Simulation summary

| formula | space group | case | theory | remark | result | measured |
|---|---|---|---|---|---|---|
| Ti₄TaRu₃Cu₂ intermetallic | Cm | neutral Ti on the Ru site (next to 3 Ta and 5 Ti), vs. pure elements, 30 atoms/cell | hybrid DFT (HSE06) | doubtful: it includes the strain energy of another functional's geometry | formation enthalpy 2.59 eV | - |
| RuBC | Amm2 | - | hybrid DFT (HSE06) | - | Debye temperature (elastic) 750.8 K | - |
| FeCoZn | - | (110) film, about 10 Å thick, with Ir for the outermost Co | DFT (r2SCAN) | - | work function Φ 5.07 eV | - |
| SrAgO2 | C2/m | Pt substituting for Ag (10-fold site), 1 in 6 | optB88-vdW | - | theoretical maximum bandgap in the neighbourhood of the Fermi energy 0.634 eV; theoretical HOMO-LUMO gap 0.000 eV | - |
| L12 Fe₃Ga | Pm3̄m | - | r²SCAN-L | - | volume per atom 12.1 Å3/atom | volume = 12.67 Å³/atom (diffraction) |
| ZrVN2 | I41/amd | Co substituting for V, 1 in 8 | DFT (r2SCAN) | not the ground state | density of states within about 0.4 eV of the Fermi energy 0.488 states/eV per atom; spin polarization near EF 52.90 %; net μ_spin per cell 17.51 μ_B; highest spin moment of any atom 2.180 μ_B | - |
| WCo₅ intermetallic | P6̄2m | (101̄0)-oriented surface, 7.5 Å thick film | DFT (r2SCAN) | - | net spin moment 1.22 μB/atom | - |
| zirconium chromium aluminum carbide (Zr₃CrAl₂C₂) | P3m1 | - | HISS | - | density of states within about 0.4 eV of the Fermi energy 0.244 states/eV per atom; spin polarization near EF -10.94 %; highest spin moment of any atom 2.624 μ_B | - |
| magnesium platinum palladium antimonide (MgPt₄PdSb) | P4/mmm | - | DFT (r2SCAN) | - | density of states within about 0.4 eV of the Fermi energy 0.380 states/eV per atom | - |
| barium triselenide (BaSe₃) | P2₁2₁2 | substitutional P impurity at the Se site (site 2 of 3), 1/24 substitution | r²SCAN+D4 | - | substitutional energy 1.61 eV | - |
| sodium platinum selenide (Na₂PtSe₂) | Cmc2₁ | (100)-oriented surface, 7.4 Å thick film | DFT (PBEsol) | - | surface energy σ 0.72 J/m^2 | - |
| ScPtIn2 | I4/mmm | (100) surface, 6.7 Å film | hybrid DFT (HSE06) | doubtful: it includes the strain energy of another functional's geometry | surface energy σ 1.00 J/m^2 | - |
| Nb₃WMo₈ intermetallic | Immm | - | hybrid DFT (HSE06) | doubtful: it includes the strain energy of another functional's geometry | formation energy per atom -0.10 eV per atom | - |
| chromium molybdenum vanadium nitride (Cr₂MoVN₄) | P6̄m2 | - | DFT (PBEsol) | - | density of states within about 0.2 eV of the Fermi energy 0.477 states/eV per atom; Hill-averaged shear modulus GH 259.4 GPa; polycrystalline Young's modulus (Hill) 631.0 GPa; elastic modulus C11 657.5 GPa; elastic modulus C12 178.9 GPa; elastic modulus C13 210.6 GPa | - |
| Ga₅N₂PAs₂ | R3m | (112̄0)-oriented surface, 3.6 Å thick film | WC | doubtful: it includes the strain energy of another functional's geometry | surface energy σ 0.32 J/m^2 | - |
| Ca₂Cu₄Zn₃Al intermetallic | P4̄m2 | neutral Cu on the Zn site (5-fold site), 30 atoms per supercell | r²SCAN+rVV10 | - | density of states within about 0.4 eV of the Fermi energy 0.417 states/eV per atom | - |